{"formula": "CoTe3Y4", "sg": "Cmmm", "xc": "DFT (PBEsol)", "volume [Å³/atom]": 26.7}
{"formula": "Ba2O9SrTi3", "sg": "Cm", "xc": "SCAN", "remark": "doubtful: it includes the strain energy of another functional's geometry", "formation energy [eV/atom]": -3.50}
{"formula": "Cu3Au-type Ir3Zr", "xc": "SevenNet-l3i5 (machine-learned potential)", "shear modulus (Hill average) [GPa]": 103.5, "Young's modulus (Hill average) [GPa]": 275.6, "elastic constant C11 [GPa]": 381.9, "elastic constant C12 [GPa]": 218.8, "elastic constant C44 [GPa]": 121.3, "Poisson's ratio (Hill average)": 0.332}
{"formula": "In4NP2Sb", "sg": "P3m1", "case": "P3m1 chemical order, 10% hetero-pairs", "xc": "DFT (PBEsol)", "formation energy [eV/atom]": 0.05}
{"formula": "ordered Mg0.4Hg0.6S0.2Se0.8", "sg": "R3m", "xc": "BEEF-vdW", "volume [Å³/atom]": 29.0}
{"formula": "GdCoGa2", "sg": "Cmmm", "xc": "MACE-MPA-0 (machine-learned potential)", "bulk modulus [GPa]": 84}
{"formula": "ordered NaNbSe1.5S0.5", "sg": "P3m1", "xc": "WC", "hole mass (harmonic mean over directions) [m_e]": 0.713}
{"formula": "Sb4MnSe8", "sg": "R-3m", "xc": "PET-OMat-S (machine-learned potential)", "bulk modulus [GPa]": 37}
{"formula": "Sc6Ga2N", "sg": "Fm-3m", "xc": "DFT (PBEsol)", "formation energy [eV/atom]": -0.83}
{"formula": "PdPt3Si4", "sg": "P-1", "xc": "rMS-RPBEl", "computed band gap [eV]": 0.00}
{"formula": "ordered Al3Te3.5Se0.5", "sg": "Pm", "case": "external pressure of 1 GPa", "xc": "vdW-DF-cx", "remark": "doubtful: the average over energy may be far from the value at the Fermi level itself, and can even change the other way", "density of states within about 0.4 eV of the Fermi level [states/eV per atom]": 0.195}
{"formula": "Ca2ClFeO3", "sg": "P4/nmm", "xc": "r2SCAN+D3(BJ)", "density of states within about 0.4 eV of the Fermi level [states/eV per atom]": 0.147, "spin polarisation near the Fermi level [%]": -56.69, "largest spin moment on one atom [μB]": 3.930, "experimental value": "ordered moment 3.89 μB (for Fe, 4 K, neutron powder diffraction)"}
{"formula": "CuInSb", "sg": "I4mm", "xc": "PET-MAD-S 1.6 (machine-learned potential)", "remark": "doubtful: it includes the strain energy of another functional's geometry", "formation energy [eV/atom]": 0.19}
{"formula": "Fe2CoMn3", "sg": "P2/m", "xc": "r2SCAN meta-GGA", "remark": "not the ground state; doubtful", "formation energy [eV/atom]": 0.53}
{"formula": "CuScTe2", "sg": "R-3m", "xc": "r2SCAN meta-GGA", "density [g/cm³]": 6.210, "mean distance to the nearest neighbour [Å]": 2.876, "lattice constant a [Å]": 4.107, "lattice constant c [Å]": 19.98, "mean distance from the Cu site to its 6 nearest neighbours [Å]": 2.853}
{"formula": "RbLiSe", "sg": "P4/nmm", "case": "+1.2% uniaxial strain along [100]", "xc": "PET-OMat-S+D3(BJ) (machine-learned potential)", "lowest optical phonon at the zone centre (negative if imaginary) [cm⁻¹]": 70.49}